Simulation summary

Th2Se5 [Pbcn] / OFR2 / volume 24 Å³/atom; vs experiment: volume 24.07 Å³/atom (diffraction)
CsCdInTe3 [C2/c, #15] / r²SCAN+D3 / volume 40 Å³/atom; vs experiment: volume 39.58 Å³/atom (293 K, diffraction)
monoclinic gallium(III) sulfide [Cc, #9] / OFR2 / volume 21 Å³/atom; vs experiment: volume 21.34 Å³/atom (294 K, diffraction)
CsTmCdTe3 [Cmcm] / DFT (PBEsol) / volume 36 Å³/atom; vs experiment: volume 36.54 Å³/atom (293 K, diffraction)
LiTi2O4 spinel / revPBE / volume 11 Å³/atom; vs experiment: volume 10.55 Å³/atom (diffraction)
tetragonal zircon bismuth vanadate [I41/amd, #141] / DFT (PBE) / volume 15 Å³/atom; vs experiment: volume 14.63 Å³/atom (diffraction)
tetragonal sodium borohydride [P42/nmc, #137] / BLYP / volume 10 Å³/atom
Pb4V2O4(Se2O5)(SeO3)4 [Fdd2, #43] / r²SCAN+D3 / volume 15 Å³/atom; vs experiment: volume 15.07 Å³/atom (296 K, diffraction)
tellurium tetrachloride [C2/c, #15] / revPBE+D3 / volume 30 Å³/atom; vs experiment: volume 29.59 Å³/atom (173 K, diffraction)
FeB-type YPt [Pnma, #62] / revTPSS / volume 22 Å³/atom
sanbornite (barium disilicate) / DFT (PBEsol) / volume 15 Å³/atom; vs experiment: volume 15.05 Å³/atom (diffraction)
monazite neodymium phosphate / BLYP / volume 13 Å³/atom; vs experiment: volume 12.14 Å³/atom (diffraction)